Calculated properties

monoclinic AgMn$_4$O$_8$ (Cm), temperature: 300, mass of: Ag, mass: 45.0 by Boltzmann equation in the hybrid HSE06, with Ag's mass set to 45 (remark: without scattering by spins, k-mesh untested) -> κ$_L$ along b at 300 K (BTE, HSE06, one element's mass modified) 28.99 W/(m K), κ$_{ph}$ parallel to c at 300 K from the Peierls–Boltzmann equation at the HSE06 level, with one element assigned a different mass 6.67 W/(m K)
trigonal HgAs (P$\bar{3}$m1) by DFT-HSE06 -> computed E$_g$ 0.5 eV
orthorhombic TiNb$_2$Ga (Ama2) by a learned potential, harmonic, on a structure that the potential relaxed and DFT didn't -> lowest Γ-point optical phonon frequency from a machine-learned potential (negative if imaginary) 60 cm^-1, ML-potential frequency of the top Gamma-point phonon excluding the LO shift 294 cm^-1, minimum phonon frequency over cell-doubling q-points with a machine-learned interatomic potential (negative values denote imaginary frequencies) 48 cm^-1, wavenumber of the largest imaginary mode from a machine-learned force field (written as negative, 0 if absent) 0 cm^-1, highest phonon frequency from a machine-learned interatomic potential 294 cm^-1, average phonon frequency from a machine-learning interatomic potential 153 cm^-1
cubic LiTaCo$_2$ (Fm$\bar{3}$m) by DFT-r2SCAN -> formation energy per atom 0.0 eV atom⁻¹
tetragonal cadmium tin phosphide (I$\bar{4}$2d), temperature: 300 by Boltzmann equation in PET-MAD, on a structure that the potential relaxed and DFT didn't -> mean LTC at 300 K (phonon Boltzmann equation, machine-learned force field) 17.75 W/(m K), κ$_{ph}$ at 300 K along the most thermally conductive direction, from the BTE using a machine learning potential (MLP) 18.08 W/(m K), κ$_L$ along the lowest-κ direction at 300 K (MLIP, BTE) 17.59 W/(m K), κ$_L$,max/κ$_L$,min at 300 K (MLIP, BTE) 1.03, mean phonon thermal conductivity κ$_{ph}$ at 300 K for isotopically pure material (Boltzmann transport, machine-learned force field) 18.60 W/(m K), mean frequency-normalised phonon linewidth at 300 K from MLIP-based Boltzmann transport 0.54 % [experimental value: thermal conductivity 14 W/(m K) (chalcopyrite, 300 K)]
orthorhombic Ta$_3$Mo$_3$N$_4$ (Amm2), (001) slab by DFT-r2SCAN -> surface energy 1.4 J/m²
AlV4Se8 (F-43m) by DFT-r2SCAN -> theoretical density 5.19 g/cm3, cohesive energy 4.26 eV atom⁻¹
BiScSe2 (R-3m) by r²SCAN+rVV10 -> theoretical density 6.29 g/cm3, energy above the lowest-energy combination of other phases 96 meV atom⁻¹, cohesive energy 4.27 eV atom⁻¹, density of states at the Fermi level 0.15 per eV per atom
tetragonal YHf$_2$Cu$_2$ (I4/mmm) by DFT-r2SCAN -> theoretical density 9.87 g/cm3, energy above the lowest-energy combination of other phases 41 meV atom⁻¹, cohesive energy 5.07 eV atom⁻¹, density of states at the Fermi level 0.70 per eV per atom
rhombohedral CdGa$_4$ON$_4$ (R3m) by DFT-r2SCAN -> theoretical density 6.34 g/cm3, energy above the lowest-energy combination of other phases 42 meV atom⁻¹, cohesive energy 4.16 eV atom⁻¹
GeO2 (P42/mnm), temperature: 300 by Boltzmann equation in PET-MAD, on a structure that the potential relaxed and DFT didn't -> mean LTC at 300 K (phonon Boltzmann equation, machine-learned force field) 44.24 W/(m K), κ$_{ph}$ at 300 K along the most thermally conductive direction, from the BTE using a machine learning potential (MLP) 58.41 W/(m K), κ$_L$ along the lowest-κ direction at 300 K (MLIP, BTE) 37.16 W/(m K), κ$_L$,max/κ$_L$,min at 300 K (MLIP, BTE) 1.57, mean phonon thermal conductivity κ$_{ph}$ at 300 K for isotopically pure material (Boltzmann transport, machine-learned force field) 46.68 W/(m K), mean frequency-normalised phonon linewidth at 300 K from MLIP-based Boltzmann transport 0.87 % [experimental value: GeO2 (P42/mnm): thermal conductivity 52.9 W/(m K) (film, 1100 nm, along c, 300 K, time-domain thermoreflectance)]
tetragonal MgGa$_2$GeN$_4$ (I$\bar{4}$2m), temperature: 300 by DFT-HSE06 -> κ$_L$ along c at 300 K (HSE06, phonon BTE) 93.93 W/(m K)